Benchmark for C4H6Cl4N2Te (P-1)

Volume. Calculations give 15.47 Å³/atom with r2SCAN+rVV10. Experiment gives 16.34 Å³/atom (123 K, diffraction).